compound & symmetry & case & theory & remark & result & lab value \\
\hline
perovskite NaZnF$_3$ & - & - & r2SCAN+rVV10 & - & E$_{form}$ -2.81 eV/atom & formation enthalpy = -1344 kJ/mol (powder, 298 K, solution calorimetry in nitric acid) \\
Hf3SnO8 & P2 & (010) surface & r2SCAN & - & specific surface energy 1.48 J/m^2 & - \\
Nb$_2$Te & P4/nmm, tetragonal & (001) facet & r2SCAN+D4 & - & vacuum work function 3.88 eV & - \\
ScHf$_5$N$_5$ & C2/m, monoclinic & dilute Ga solute & r2SCAN & - & enthalpy of solution of Ga substituting for Hf 2.81 eV; E$_{sol}$(Ga_Hf) at the solubility limit 3.88 eV; relaxation volume of Ga on the Hf site 0.8 Å^3 & - \\
NdPt$_3$Al$_2$ & P6/mmm, hexagonal & - & r2SCAN & - & E$_{form}$ -1.18 eV/atom & - \\
Li$_3$Pt & Fm$\bar{3}$m, cubic & neutral Pt monovacancy & r2SCAN with the RPA's correction & - & RPA-corrected E$_f$(V_Pt) 1.61 eV & - \\
Hf$_2$SnO$_5$ & Pmmn, orthorhombic & - & r2SCAN & - & cell volume per atom 13.1 A^3/atom & - \\
Bi$_6$SbO$_{12}$ & R$\bar{3}$, rhombohedral & (0001) facet & PBEsol & - & vacuum work function 5.61 eV & - \\
Pb$_3$Bi(PO$_4$)$_3$ & Cc, monoclinic & - & the study of doping limits (r2SCAN, against HSE06's band edges) & - & n-type doping limit below the conduction band minimum 2.49 eV; VBM-referenced Fermi energy at the hole-doping limit 1.38 eV & - \\
SrIn$_2$O$_4$ & Pnma, orthorhombic & gap: HSE06, wavelength: 589, thickness: 500 & r2SCAN with independent particles and HSE06's gap, where absorption reaches 1 per μm & by direct transitions alone, 0.31 eV above the indirect gap & E(α = 1 μm⁻¹) 3.78 eV & - \\
Co$_4$Ir & I4/m, tetragonal & (231) facet & r2SCAN & - & vacuum work function 4.82 eV & - \\
HoNi2Si3 & I4/mmm, tetragonal & - & r2SCAN, for its lowest face & - & E$_{surf}$ 1.57 J/m^2; WF 4.22 eV & - \\
Al$_2$Te$_3$ & Cc, monoclinic & - & DD-r2SCANH with spin-orbit coupling & - & calculated energy band gap 2.37 eV & Al2Te3 (phase not stated): band gap = 2.4 eV \\
ZnIn2SnP4 & I-4 & - & r2SCAN & - & E$_{form}$ -0.32 eV/atom & - \\
Y$_6$Te$_5$S & C2/m, monoclinic & - & r2SCAN & - & magnetic moment 0.00 μB/atom & - \\
Sr$_{12}$LaLu$_{23}$O$_{48}$ & Cm, monoclinic & - & HSE06 & - & calculated energy band gap 4.66 eV & - \\
Pr$_4$UN$_5$ & I4/m, tetragonal & - & r2SCAN+rVV10 & - & cell volume per atom 16.7 A^3/atom & - \\
Bi$_5$Fe$_2$O$_{12}$ & C2/m, monoclinic & (1$\bar{1}$1) facet & r2SCAN & - & ionization potential 5.32 eV & - \\
Sr$_3$InO & Pm$\bar{3}$m, cubic & (100) facet & RPBE & - & nitrogen adsorption energy calculated with the RPBE functional -0.45 eV & - \\
Zr$_4$BeN$_2$ & Cmcm, orthorhombic & neutral N monovacancy & r2SCAN & - & vacancy-induced Δμ$_{tot}$ 0.00 μB & - \\
Er$_2$CuGa & P4/mmm, tetragonal & - & r2SCAN & - & ρ$_{calc}$ 9.34 g cm⁻³; energy relative to competing phases 40 meV/atom; DOS at E$_F$ 0.54 per eV per atom & - \\
Ba$_2$PtCu & R3m, rhombohedral & - & r2SCAN & - & G 7 GPa; E 18 GPa & - \\
Li$_2$ZnSiTe$_4$ & I$\bar{4}$2m, tetragonal & - & r2SCAN+rVV10 & - & E$_{form}$ -0.59 eV/atom & - \\
CdZn$_4$Se$_4$S & Imm2, orthorhombic & (100) facet & r2SCAN & - & specific surface energy 0.42 J/m^2 & - \\